Task: estimate the MACE-MPA-0 (machine-learned potential) result for NiPt3Si4 (#6).
Answer: average volume per atom 14.5 Å³/atom

Q: What does optB88-vdW give for BiGeSbSe4 (#119)?
A: The average volume per atom is 28.5 Å³/atom.

Task: estimate the GGA-PBEsol result for Ag5In (#25).
Answer: average volume per atom 17.5 Å³/atom

Task: estimate the GGA-PBEsol result for Li4O5Te (#2) (ε_biax = -3% in the (010) plane).
Answer: average volume per atom 8.8 Å³/atom
Experimentally, unstrained Li4O5Te (P-1) has a volume of 9.12 Å³/atom (diffraction).

Task: estimate the GGA-PBEsol result for bct Sn (I4/mmm).
Answer: average volume per atom 26.2 Å³/atom
As measured, it has a volume of 29.51 Å³/atom (diffraction).

Q: What does GFN1-xTB (tight binding) give for Sn3Ge (C2/c)?
A: The average volume per atom is 21.1 Å³/atom.

Task: estimate the MACE-MPA-0 (machine-learned potential) result for ordered Ba0.5Sr0.5Zr0.5Ti0.5O3 (#25) (under uniaxial strain of +1.5% in the [001] direction).
Answer: average volume per atom 14.2 Å³/atom

Task: estimate the RPBE result for Ni2RuSi6 (#139).
Answer: average volume per atom 14.2 Å³/atom

Q: What does MACE-MPA-0 (machine-learned potential) give for SrSnZrTiO6 (F-43m)?
A: The average volume per atom is 13.4 Å³/atom.

Q: What does DFT-LDA give for GaAlNP (P3m1) (-2% biaxial strain in the (10-10) plane)?
A: The average volume per atom is 14.9 Å³/atom.

Task: estimate the BLYP result for wilkmanite (trinickel tetraselenide) (#12) (ε_biax = +3% in the (010) plane).
Answer: average volume per atom 19.5 Å³/atom
In the lab, unstrained Ni3Se4 (C2/m) shows a volume of 16.79 Å³/atom (diffraction).

Q: What does EAM (force field) give for Co4Al3Fe (P4/mmm) (+1% biaxial strain in the (100) plane)?
A: The average volume per atom is 12.7 Å³/atom.

Task: estimate the GGA-PBEsol result for H2MgNi (#123).
Answer: average volume per atom 8.3 Å³/atom

Task: estimate the SCAN result for shandite Ni3Pb2S2.
Answer: average volume per atom 17.6 Å³/atom
Measurements on it find a volume of 17.51 Å³/atom (diffraction).

Task: estimate the WC result for beta-tin silicon (#141).
Answer: average volume per atom 15.2 Å³/atom
Experimentally, Si (Fd-3m) has a volume of 20.02 Å³/atom (300 K, diffraction).

Q: What does GFN1-xTB (tight binding) give for AlB3N2P2 (#156)?
A: The average volume per atom is 12.0 Å³/atom.

Task: estimate the GGA-PBEsol result for ClFeO3Sr2 (#129) (FM).
Answer: average volume per atom 15.4 Å³/atom
In experiments on ClFeO3Sr2 (P4/nmm), the volume is 15.72 Å³/atom (diffraction).

Q: What does rev-vdW-DF2 give for N2NbTi (#123) (under uniaxial strain of +1% in the [001] direction)?
A: The average volume per atom is 10.3 Å³/atom.

Q: What does GGA-PBE give for δ′-NbN (P63/mmc)?
A: The average volume per atom is 10.7 Å³/atom.
In the lab, NbN (P63/mmc) shows a volume of 10.55 Å³/atom (diffraction).

Task: estimate the PET-MAD-S 1.6 (machine-learned potential) result for Cl2F3Na5 (#166) (3 GPa).
Answer: average volume per atom 14.8 Å³/atom

Q: What does GGA-PBEsol give for Cd2F6Hg (#71)?
A: The average volume per atom is 13.5 Å³/atom.

Task: estimate the PET-OMat-S (machine-learned potential) result for ordered Zr0.5Ti0.5Si (#31) (ε_biax = -1.2% in the (001) plane).
Answer: average volume per atom 16.1 Å³/atom

Task: estimate the DFT-LDA result for C2SiZr (#186).
Answer: average volume per atom 13.0 Å³/atom

Q: What does PET-MAD-S 1.6 (machine-learned potential) give for KIF4 (potassium tetrafluoroiodate) (#140)?
A: The average volume per atom is 19.1 Å³/atom.

Q: What does GFN1-xTB (tight binding) give for fluorite-type nickel disilicide (ε_biax = -1% in the (111) plane)?
A: The average volume per atom is 14.9 Å³/atom.
Measurements on unstrained NiSi2 (Fm-3m) find a volume of 13.17 Å³/atom (diffraction).

Task: estimate the DFT-LDA result for AlB6N6P (#42).
Answer: average volume per atom 10.1 Å³/atom

Task: estimate the optB88-vdW result for AuPd2 (#63) (8 GPa).
Answer: average volume per atom 15.5 Å³/atom

Task: estimate the PET-OMat-S (machine-learned potential) result for B2 RuSi (ε_biax = -0.8% in the (001) plane).
Answer: average volume per atom 12.5 Å³/atom

Task: estimate the GFN1-xTB (tight binding) result for ordered GaP0.25As0.5Sb0.25 (#38) (under uniaxial strain of -2% in the [010] direction).
Answer: average volume per atom 24.6 Å³/atom

Task: estimate the PET-OMat-S (machine-learned potential) result for In5PAs4 (I-4m2) (+3% uniaxial strain along [110]).
Answer: average volume per atom 29.3 Å³/atom

Task: estimate the PET-MAD-S 1.6 (machine-learned potential) result for Al3Cu3F6N2 (#115) (8 GPa).
Answer: average volume per atom 9.7 Å³/atom

Task: estimate the MACE-MPA-0 (machine-learned potential) result for NbO6RuSr2 (#12).
Answer: average volume per atom 13.1 Å³/atom